vdW-DF-C09 gives tetragonal Ir2PdZn5 (space group I4/mmm) a calculated band gap E_g of 0.00 eV.
LAK predicts that hexagonal Cu2Bi (space group P63/mmc) (remark: doubtful: it includes the strain energy of another functional's geometry) has a ΔH_f of 0.47 eV per atom.
r2SCAN gives monoclinic TaNb2Ni2Al7 (space group Cm) (at p = 4 GPa) a unit-cell parameter a of 13.43 Å, a unit-cell edge length b of 5.352 Å, a length of lattice vector c of 4.887 Å, a D_calc of 6.381 g/cc, a ⟨d_NN⟩ of 2.629 Å and a shortest bond length from Ta to its first coordination sphere of 2.681 Å.
PBEsol predicts that tetragonal KNbO3 (space group P4mm) ((110)-plane biaxial strain: +2%) has a cell volume per atom of 13.1 Å^3/atom. In experiments on unstrained KNbO3 (P4mm), the volume is 12.98 Å³/atom (diffraction).
vdW-DF-cx gives hexagonal CaCu3Si2 (space group P6/mmm) a mean density of states in a window of roughly ±0.2 eV centred on E_F of 0.361 states/eV per atom.
HSE06 gives trigonal ordered Fr2KI0.5Cl2.5 (space group P-3m1) an electron effective mass of 0.41 mₑ.
PET-MAD-S 1.6 (machine-learned potential) predicts that orthorhombic Ta5Pb (space group Cmmm) has a ΔH_f of 0.14 eV per atom.
rev-vdW-DF2 predicts that 3R-NbS2 (space group R3m) (at p = 4 GPa) has a mean density of states in a window of roughly ±0.2 eV centred on E_F of 0.889 states/eV per atom and an average v_F of 2.508 10⁵ m/s.
LDA predicts that tetragonal CoNi2Cd (space group P4/mmm) has a mean density of states in a window of roughly ±0.2 eV centred on E_F of 0.983 states/eV per atom, an average v_F of 2.729 10⁵ m/s, a spin polarization near the Fermi level of -62.05 % and a maximum site-projected spin moment of 1.712 Bohr magnetons.
PBEsol gives Mn3Co4Pt (space group P-4m2) (+3% shear strain between [100] and [001]) (remark: doubtful) a ⟨d_NN⟩ of 2.439 Å, a shortest bond length from Pt to its first coordination sphere of 2.527 Å and a longest Pt–X distance (X = first-shell neighbor) of 2.631 Å.
r2SCAN predicts that ScNi2Si3 (space group I4/mmm) (+3% uniaxial strain along [100]) has a cell volume per atom of 14.3 Å^3/atom.
r2SCAN gives trigonal CsRbMgCrH6 (space group P3m1) (nonmagnetic calculation) a ΔE vs. ferromagnetic start of 1512 meV per Cr atom.
PET-MAD-S 1.6 (machine-learned potential) predicts that tetragonal InGaAlP3 (space group I4mm) has a c44 of 41.74 GPa, a Poisson's ratio (Hill) of 0.264, a polycrystalline longitudinal sound velocity of 5.720 km s⁻¹, a polycrystalline transverse sound velocity of 3.238 km s⁻¹ and a Debye temperature derived from elastic moduli of 399.1 K.
r2SCAN gives tetragonal Sr2Pd4As3Pb (space group P-4m2) ((110) biaxial strain, ε_∥ = -2.25%, ε_⊥ = 0) a mean density of states in a window of roughly ±0.2 eV centred on E_F of 0.511 states/eV per atom and an average in-plane normal stress (+ tensile, − compressive) of -5.133 GPa.
PET-OMAD-S+D3(BJ) (machine-learned potential) gives trigonal ordered Hf0.75Zr0.25S1.25Se0.75 (space group P3m1) a K_0 of 47 GPa.
HSE06 gives Cd4SnSe5 (space group I-4) a cell volume per atom of 30.7 Å^3/atom.
HSE06+D3(BJ) predicts that triclinic C14H14Cl2N2OZn (space group P-1) (remark: doubtful: the cell isn't fully relaxed) has a calculated direct band gap of 2.792 eV and a harmonic average of the effective mass of holes over crystal directions of 2.031 mₑ.
AM05 predicts that tetragonal Hf3TaCu4 (space group P4/mmm) has a mean density of states in a window of roughly ±0.2 eV centred on E_F of 1.160 states/eV per atom.
r²SCAN+D4 predicts that triclinic C20H14N2O8 (space group P-1) has a cell volume per atom of 9.5 Å^3/atom. In the lab, it shows a volume of 9.84 Å³/atom (296 K, diffraction).
PBEsol gives Ca3Bi3As2PS3 (space group Cm) a calculated direct band gap of 0.983 eV.
LDA predicts that Pd2Sn3 (space group P-3m1) (remark: doubtful: it includes the strain energy of another functional's geometry) has a ΔH_f of -0.34 eV per atom.
PBEsol gives trigonal HgSiSe (space group P3m1) a K_0 of 46 GPa.
PBEsol gives monoclinic ordered Rb2Te0.5S0.5Se2 (space group Cm) ((100)-plane biaxial strain: +2.4%) an energy difference ΔE with respect to the unstrained lattice of 3.085 meV/atom and an average in-plane normal stress (+ tensile, − compressive) of 0.619 GPa.
PBEsol predicts that NpGa6 (space group P4/mmm) (remark: doubtful) has a mean density of states in a window of roughly ±0.4 eV centred on E_F of 1.277 states/eV per atom.